Simulation summary

Formula  Symmetry  System  Method  Remark  Result  measured
bare TiN(100)  -  reaction [C4H10O3Si]H* + MoCl5 → [C4H10O3Si]MoCl4* + HCl at a full inhibitor layer of butyltrihydroxysilane (bound by Si(nBu)(OH)3 → SiC4H11O3* + ½ H2; 5.6 per nm²), less one molecule per cell,, 1.78 nm² cell, gas at 10 Pa  transition-state theory on optB88-vdW//r2SCAN+rVV10  not checked against measurements; the adsorbed precursor is ionized, so this holds only at about one per cell; with estimated vibrations  Arrhenius Ea of the reaction from the adsorbed state at 400 °C 1.81 eV; base-10 logarithm of the unimolecular rate constant from the adsorbed state in s⁻¹ at 400 °C -2.8  -
hcp Ru(0001) / Lu-terminated C15 Al2Lu(111) junction  -  layers bottom-up, 4:1 surface cells, max. strain 0.4%, close-packed directions parallel  PBEsol + Landauer transport  the same calculation in r2SCAN missed its lab check on sharp joins of pure metals; an idealized interface  specific resistance 2.56 fΩ m²; average electron reflection coefficient, incident from the bottom Ru 84.0 %; mean interface reflection probability for electrons from the upper Al2Lu 50.6 %; Landauer G/A 0.2634 ×10¹⁵ S/m²  -
the gas-phase dissociation GaMe2Ph⁺ → GaMePh + CH3⁺  -  -  ωB97M-V//ωB97X-D3(BJ)  not checked against measurements  E_diss at 0 K 4.52 eV  -
cleavage of hydrogen from surface-bound CH3CCH3, with CH3CCH2 and H both staying adsorbed, on C54-TiSi2(111) terminated by silicon  -  -  r2SCAN+rVV10//rev-vdW-DF2  not checked against measurements  ΔE_rxn (species adsorbed separately) -0.31 eV  -
β-Si3N4(0001) with 6.0 NH2/nm² and 6.0 NH/nm²  -  band of the antisymmetric deformation of CH3 bonded to O (mixed with the antisymmetric deformation of CH3 bonded to C; 2 modes per cell) at the reacting site after the step N-H* + Hf(MeCp)2Me(OMe) → N-Hf(MeCp)2(OMe)* + CH4, supercell cross-section 1.5 nm²  r2SCAN+rVV10  such values missed their lab check in r2SCAN+rVV10; the product may have lower forms  intensity-weighted band centre (harmonic) 1485 cm⁻¹; harmonic frequency with H replaced by D 1071 cm⁻¹  -
bare Cu(111)  -  reaction C6H13S* → C6H13* + S* at a full inhibitor layer of hexanethiol (bound by HexSH → C6H13S* + ½ H2; 6.1 per nm²), 1.48 nm² cell  r2SCAN+rVV10  this method missed its lab check on layers' densities and losses  activation energy Ea 1.56 eV  -
gas-phase ligand-exchange reaction SiH2I2 + SiH3N(CH3)2 → SiHI2N(CH3)2 + SiH4  -  -  ωB97X-D3(BJ)  -  entropy of activation at 298 K and 1 bar (singlet pathway, from separated reactants) -199.7 J/(mol K); zero-point energy correction to the activation enthalpy from separated reactants (singlet pathway) 7.7 kJ/mol  -
protonolysis reaction MoF5(g) + HI(g) → MoF4I(g) + HF(g)  -  -  transition-state theory with Eckart tunneling on ωB97M-V//ωB97X-D3(BJ)  this method missed its lab check on rates  log10 k_HPL at 100 °C (k in cm³/molecule/s) -16.3; log10 k_HPL at 200 °C (k in cm³/molecule/s) -15.7; log10 k_HPL at 300 °C (k in cm³/molecule/s) -15.3; log10 k_HPL at 400 °C (k in cm³/molecule/s) -15.0  -
gaseous Ge(vinyl)2  -  name: divinylgermanium  r2SCAN-D4//ωB97X-D3(BJ)  not checked against measurements  vertical ionisation energy (VIE) 8.15 eV; adiabatic ionization potential 7.68 eV; electron affinity at the fixed neutral geometry 1.05 eV; adiabatic EA 1.22 eV; vertical detachment energy of the anion 1.21 eV  -
amorphous In-Ga-Zn-O (In:Ga:Zn = 1:3:2)  -  O atom (bonded to 2 Ga and 1 Zn; 3.54 Å from the defect) at interstitial H (charge -1; as a hydroxyl; nearest metals Ga at 2.4 Å, Zn at 2.6 Å, In at 3.0 Å, Ga at 3.1 Å and Zn at 3.3 Å)  r²SCAN  such values missed their lab check; a learned potential made the glass; metals trap two of the electrons, and in HSE06 such forms are almost never as stable as charge +1; includes a lasting rearrangement of the glass  C_Q(¹⁷O) -3.79 MHz; η (EFG) 0.81  -
hydroxylated monoclinic HfO2(-111) surface (2.3 terminal OH/nm², 2.3 bridging OH/nm²)  -  C atom (in C3H5O2; bonded to 2 H and 2 C) of reacted EtCOOH (split into C3H5O2 (on Hf) and H (on O)), surface coverage 0.76 nm⁻²  r2SCAN ΔSCF on r2SCAN+rVV10 geometries  not checked against measurements; other products may be lower  core-level C 1s binding-energy shift (relative to C bonded to 2 H and 2 C in gaseous EtCOOH) -0.84 eV; initial-state part of the C 1s shift (relative to C bonded to 2 H and 2 C in gaseous EtCOOH) 0.29 eV; final-state (screening) part of the C 1s shift (relative to C bonded to 2 H and 2 C in gaseous EtCOOH) -1.13 eV  -
the gas-phase reaction V(OEt)4 → V(OH)(OEt)3 + C2H4  -  -  PBE0-D3(BJ)  not checked against measurements  ΔH_rxn at 298 K 79.2 kJ/mol; molar reaction entropy Δ_rS_m at 298 K and 1 bar 165 J/(mol K)  -
HBr on Si(111) whose top Si atoms each carry one Cl  -  molecular adsorbate, areal density 0.87 nm⁻²  HSE06-D3//r2SCAN+rVV10  not checked against measurements  Ead (negative values indicate attraction to the surface) -0.18 eV  -
aqueous Si-Si cleavage reaction between HCl and the SiH(SiH3)2-SiH3 cluster model of silicon  -  direct mechanism with no adduct intermediate, 3 additional explicit waters, preformed etchant complex at 1 mol/L  r2SCAN-D4/SMD//B3LYP-D4  this method missed its lab check  Gibbs free energy of association of the separated reactants into the reactant complex at 25 °C 32.1 kJ/mol; Gibbs energy of the transition state relative to the separated reactants (Si-Cl forms, Si-Si breaks and H transfer, 25 °C) 144.5 kJ/mol; G(product complex) − G(separated reactants) at 25 °C 3.2 kJ/mol  -
Ni3Sn  P63/mmc  -  r2SCAN+SOC  not checked against measurements  squared Drude plasma frequency (ħω_p)² along a 10.9 eV²; square of the intraband plasma energy along the c axis 26.0 eV²  -
corundum (alumina)  -  interstitial oxygen next to interstitial oxygen, charge +2, spin 1, about C1 symmetry, nucleus: O with 1 O at 1.38 Å and 2 Al at 1.83 to 1.87 Å, 3.19 Å from the atom with the most spin  PBEsol on HSE06 geometries  -  ¹⁷O isotropic hyperfine coupling constant -2.49 MHz; anisotropic part b of the ¹⁷O hyperfine interaction (A∥ = a_iso + 2b) -8.89 MHz; ¹⁷O nuclear quadrupole coupling e²Qq/h -17.1 MHz; net unpaired spin inside the atomic Voronoi polyhedron 0.089 electrons  -
fluorinated wurtzite ZnO(0001), with 5.6 bridging F per nm²  -  etch step *ZnF + HF(g) → *ZnF-F + H (on 1 O) (HF splitting its H-F bond), initial O–Zn bond lengths of 1.93, 1.93, 1.93 and 1.98 Å for one O at the site, 1.08 nm² cell  HSE06-D3(BJ)//r2SCAN+rVV10  not checked against measurements; the polar slab has an unscreened field  adsorption energy E_ads before reaction (negative = exothermic) -0.94 eV; energy change on forming the product from the separated reactants -0.12 eV  -
indium-doped HfO2 in the polar Pca2_1 phase, In on 18.8% of cation sites with compensating V_O on 4.69% of O sites  -  unstressed, disorder represented by a single Hf26In6O61 quasirandom cell  r²SCAN  not checked against measurements; the polar phase is strongly distorted  tr(ε∞)/3 4.60  -
gaseous Mo(iPrCp)⁻  -  septet, anion of: (isopropylcyclopentadienyl)molybdenum  ωB97M-V//ωB97X-D3(BJ)  -  electronic energy of the triplet relative to the septet 0.62 eV; electronic energy at spin multiplicity 5 referenced to multiplicity 7 0.62 eV  -
4H-SiC  P63mc  S on C's site, 4H polytype, charge +2, on the C site with 4 Si at 1.88 to 1.90 Å, atom: C with 4 Si at 1.83 to 1.91 Å, 3.1 Å from the defect  r²SCAN  -  ground-state q_Bader(C) -2.72 e; change in C Bader charge relative to the perfect crystal 0.01 e  -
rock-salt ScSe  Fm-3m  r2SCAN structure  PBEsol + Boltzmann transport with a constant mean free path  not checked against measurements; the lattice has imaginary phonons at 295 K in one or more functionals  transverse orbital magnetoresistance Δρ/ρ at Bλ = 100 T nm (averaged over three axes) 0.74 %; transverse orbital magnetoresistance Δρ/ρ at Bλ = 1000 T nm (averaged over three axes) 13 %; ordinary (orbital) longitudinal magnetoresistance averaged over three axes at a field–mean-free-path product of 100 T nm 0.49 %; ordinary (orbital) longitudinal magnetoresistance averaged over three axes at a field–mean-free-path product of 1000 T nm 3.6 %  -
the reaction CCCC* → 2 C2* on Ru(10-15)  -  -  optB88-vdW//rev-vdW-DF2  the same calculation in rev-vdW-DF2 missed its lab check  activation energy from the adsorbed reactant 0.51 eV  -
gas-phase reaction Pd(acac)2 → Pd(acac) + acac  -  acac: acetylacetonato  a collision-limit estimate on ωB97M(2)//PBE0-D3(BJ)  not checked against measurements  log10(k∞,max/s⁻¹) at 200 °C -17.3; log10(k∞,max/s⁻¹) at 300 °C -10.4; log10(k∞,max/s⁻¹) at 400 °C -5.5  -
amorphous InGaZnO4 (a-InGaZnO4)  -  O atom (bonded to 2 In, 1 Ga and 1 Zn at 1.96 to 2.18 Å), no defects, quench #7  r2SCAN with semicore states  such values missed their lab check; a learned potential made the glass  C_Q(¹⁷O) -2.27 MHz  -
SiI3CH3(ads) on Si-terminated MoSi2(112), tetragonal phase  -  -  detailed balance with unit sticking on r2SCAN+rVV10//rev-vdW-DF2  the same calculation in rev-vdW-DF2 missed its lab check on binding energies  log10 of the rate constant for desorption in s⁻¹ at 200 °C 9.6; log10 of the rate constant for desorption in s⁻¹ at 300 °C 10.8; log10 of the rate constant for desorption in s⁻¹ at 400 °C 11.7  -
YCoC2  Amm2  lattice constants ordered as a < b < c  RPBE  -  unit cell dimension a 3.619 Å; b 4.528 Å; cell parameter along the c axis 6.019 Å  a = 3.54, b = 4.52, c = 6.03 Å (on the paper's own axes)
reaction Mo(N(CH3)2)* + O* → Mo(CH3NCH2)* + OH* on Mo(321)  -  -  harmonic transition-state theory on optB88-vdW//rev-vdW-DF2  the same calculation in rev-vdW-DF2 missed its lab check on barriers  log10(kf/s⁻¹) at 200 °C, per site at unit coverages -0.1; log10(kf/s⁻¹) at 300 °C, per site at unit coverages 2.0; log10(kf/s⁻¹) at 400 °C, per site at unit coverages 3.5; log10 of the reverse rate coefficient in s⁻¹ per surface site at 300 °C, for unit coverages of the reacting species 2.8  -
alpha-quartz silica  -  boron replacing silicon next to hydrogen at an interstitial site, total magnetic moment 1 μB for q = +1 and 0 μB for q = 0  DD-r2SCAN  one vibration describes it poorly; the carrier changes its orbital on the way; such barriers missed their lab check, and real ones can be far lower  Marcus barrier for hole capture in charge state 0 0.01 eV  -
gas-phase reaction TeH(CF3) → Te + CHF3  -  -  r2SCAN-D4//PBE0-D3(BJ)  not checked against measurements; the products need a change of spin  single-step enthalpy barrier at 298 K 199.0 kJ/mol  -
gaseous In(dmae)  -  name: (2-dimethylaminoethoxo)indium  binary-encounter-Bethe (BEB) theory on Hartree-Fock orbitals with an ωB97M-V threshold  not checked against measurements  maximum total electron-impact ionization cross section 17.8 Å²; electron kinetic energy at the ionisation cross-section peak (E_peak) 80 eV  -
gaseous RuF3Cl  -  name: chlorotrifluororuthenium  CCSD(T)//ωB97X-D3(BJ)  not checked against measurements; a ground state's spin is unsure  adiabatic ionization potential 10.91 eV; electron affinity at the fixed neutral geometry 4.10 eV; adiabatic EA 4.58 eV  -
β-gallium oxide  -  silicon replacing gallium next to interstitial oxygen, charge 0, spin 1/2, on the Ga site with 4 O at a mean 1.84 Å, about C1 symmetry, nucleus: Si with 5 O at 1.69 to 1.76 Å, part of the defect, 1.7 Å from the atom with the most spin  HSE  this charge is never the stable one; the isotropic part lacks core polarization  Fermi-contact hyperfine coupling a for silicon-29 36.9 MHz; anisotropic HF interaction constant b for ²⁹Si (defined by A∥ = a + 2b) -1.41 MHz  -